Q: What does PET-OMat-S (machine-learned potential) give for BaAl2HfO6 [R3]?
A: The single-crystal elastic constant C44 is 57.76 GPa, the VRH Poisson's ratio is 0.251, the longitudinal sound velocity vl (polycrystalline) is 6.146 km s⁻¹, the shear sound speed (polycrystalline) is 3.544 km s⁻¹ and the Debye temperature from elastic constants is 518.5 K.

Q: What does PBEsol give for Fe₃PtPd₄ [P4/mmm]?
A: The net magnetization is 1.35 μB per atom.

Q: What does r²SCAN give for TiV2NbSi8 [Pmm2] (+1% biaxial strain in the (001) plane)?
A: The volume is 13.9 Å³ per atom.

Q: What does LDA give for AlAs [Pa-3]?
A: The theoretical band gap is 0.37 eV.
Experimentally, AlAs (F-43m) has a band gap of 2.16 eV.